{"formula": "Mo₄AlS₈", "sg": "F4̄3m", "xc": "r²SCAN", "largest spin moment on one atom [μB]": 0.170}
{"formula": "MgGeN2", "sg": "P3m1", "xc": "HSE", "calculated smallest direct gap [eV]": 1.270, "observed": "MgGeN2 (Pna21): band gap 4.28 eV (film, optical transmittance)"}
{"formula": "4H-SiC", "sg": "P63mc", "case": "+2% biaxial strain in the (0001) plane, other dimensions held", "xc": "PET-OMat-S (machine-learned potential)", "energy relative to the unstrained cell [meV/atom]": 14.60, "mean in-plane stress, positive in tension [GPa]": 10.62}
{"formula": "B2 MnPd", "xc": "r²SCAN", "remark": "not the ground state", "density of states within about 0.2 eV of the Fermi level [states/eV per atom]": 0.473, "mean Fermi velocity [10⁵ m/s]": 7.086, "spin polarisation near the Fermi level [%]": -35.66, "largest spin moment on one atom [μB]": 4.155, "observed": "MnPd (CuAuI type, P4/mmm): ordered moment 4.4 μB (for Mn, 298 K, neutron diffraction)"}
{"formula": "Pb₂HfSnO₆", "sg": "P4/mmm", "xc": "GGA-PBEsol", "volume [Å³/atom]": 13.7}
{"formula": "HfGe₂SiO₈", "sg": "C2/m", "xc": "GGA-PBEsol", "formation energy [eV/atom]": -2.36}
{"formula": "Sc₂InY₂N₅", "sg": "R3̄m", "xc": "GGA-PBE", "remark": "doubtful: it includes the strain energy of another functional's geometry", "formation energy [eV/atom]": -1.40}
{"formula": "ordered Hf₀.₅Zr₀.₅N", "sg": "P4/mmm", "case": "in the unit cell of HfTiN₂", "xc": "r²SCAN+rVV10", "calculated band gap [eV]": 0.00}
{"formula": "ordered Al₀.₅In₀.₅P₀.₅As₀.₅", "sg": "R3m", "case": "-0.8% biaxial strain parallel to (112̄0)", "xc": "GGA-PBE", "hole mass (harmonic mean over directions) [m_e]": 0.185, "energy relative to the unstrained cell [meV/atom]": 1.320, "mean in-plane stress, positive in tension [GPa]": -1.056}
{"formula": "TiO₂", "sg": "P3₁21", "xc": "GGA-PBEsol", "shear modulus (Hill average) [GPa]": 13.14, "Young's modulus (Hill average) [GPa]": 35.01, "elastic constant C11 [GPa]": 59.27, "elastic constant C12 [GPa]": 20.48, "elastic constant C13 [GPa]": 24.85, "observed": "TiO2 (P42/mnm): shear modulus 111.5 GPa (polycrystal, 298 K, density 4250 kg/m3, read from graph); TiO2 (phase not stated): Young's modulus 283 GPa (298 K, isotropic average from single-crystal elastic constants)"}
{"formula": "CoCdZn₂O₄", "sg": "Pm", "xc": "GGA-PBE", "calculated band gap [eV]": 0.00}
{"formula": "Sr₂TiSnO₆", "sg": "I4/m", "case": "+1.2% biaxial strain parallel to (001)", "xc": "GGA-PBE", "energy relative to the unstrained cell [meV/atom]": 2.845, "mean in-plane stress, positive in tension [GPa]": 3.124}